First-principles data

Experimentally, Pd3P2S8 (P-3m1) has a volume of 22.54 Å³/atom (diffraction). With LAK, we obtain for Pd3P2S8 (space group P-3m1) a volume of 25.0 Å³/atom.

Experiment gives Sb2O3 (Fd-3m) a volume of 17.34 Å³/atom (diffraction). Calculations on Sb2O3 (space group Fd-3m, no. 227) with hybrid DFT (HSE06) yield a volume of 19.0 Å³/atom.

Experimentally, PbHfO3 (Pbam) has a volume of 14.10 Å³/atom (100 K, diffraction). Calculations on antiferroelectric orthorhombic PbHfO3 with PBEsol, at 300 K with vibrations, on the crystal relaxed again in that yield a volume of 14.0 Å³/atom.

In the lab, NaAsSe2 (Pbca) shows a volume of 26.13 Å³/atom (diffraction). Calculations on δ-NaAsSe2 with AM05 yield a volume of 27.2 Å³/atom.